Computed values

Within a learned potential, at 300 K with vibrations, on a structure that the potential relaxed and DFT didn't, rhombohedral Zn17Y2 (space group R-3m, No. 166) is found to have a volume at 300 K with vibrations by a learned potential of 16.08 Å³ per atom. In experiments on it, the volume is 16.07 Å³/atom (diffraction). Within a learned potential, at 300 K with vibrations, on a structure that the potential relaxed and DFT didn't, tetragonal Cu3Nd4Sb4As4 (space group P-42m, No. 111) is found to have a volume at 300 K with vibrations by a learned potential of 22.58 Å³ per atom. monoclinic NbP2 (space group C2/m, No. 12) was studied in a learned potential, at 300 K with vibrations, on a structure that the potential relaxed and DFT didn't, where its volume at 300 K with vibrations by a learned potential equals 15.85 Å³ per atom. Within a learned potential, at 300 K with vibrations, on a structure that the potential relaxed and DFT didn't, Y3Os (space group Pnma) is found to have a volume at 300 K with vibrations by a learned potential of 26.63 Å³ per atom.